Computed values

r²SCAN+rVV10 gives CoPSe (Pmn2_1, #31) a density of states within about 0.2 eV of the Fermi level of 0.041 states/eV per atom.
BLYP gives Pb3La4GeO4 (I4mm, #107) (cell parameters taken from La4SnPb3O4) (remark: doubtful) a density of states within about 0.4 eV of the Fermi level of 0.328 states/eV per atom.
rVV10 gives LaFClI (R3m, #160) (remark: doubtful) a hole mass (harmonic mean over directions) of 0.839 m_e.
DFT (r2SCAN) predicts that TiNiPd2 (P4/mmm) (remark: without LO-TO splitting) has a top optical phonon of 230 cm⁻¹.
hybrid DFT (HSE06) predicts that Al2In2NP3 (Pmm2, #25) (-1.5% axial strain in the [010] direction) has a lowest optical phonon at the zone centre (negative if imaginary) of 69.45 cm⁻¹.
GW (G0W0 from r²SCAN) gives AuSbF6 (R-3, #148) a calculated smallest direct gap of 2.940 eV.
r²SCAN+rVV10 gives Cu2MgO3 (Pmmn, #59) a volume of 9.8 Å³ per atom. In experiments on Cu2MgO3 (Pmmn), the volume is 9.94 Å³/atom (diffraction).
DFT (LDA) gives Ra2NaO6I (Fm-3m, #225) (remark: doubtful) a hole mass (harmonic mean over directions) of 2.383 m_e.
BLYP gives Co2RhTi3 (P4/mmm, #123) a net moment of 0.19 μB per atom.
r²SCAN+D3(BJ) predicts that La2AsTe (P4/mmm, #123) has an energy of formation of -1.84 eV per atom.
DFT (r2SCAN) gives Mg2YAg (F-43m) a resistivity at 300 K of 23.2 μΩ cm.
DFT-PBEsol gives InGaPSb (R3m) (+1.2% uniaxial strain along [0001]) a calculated band gap of 0.00 eV.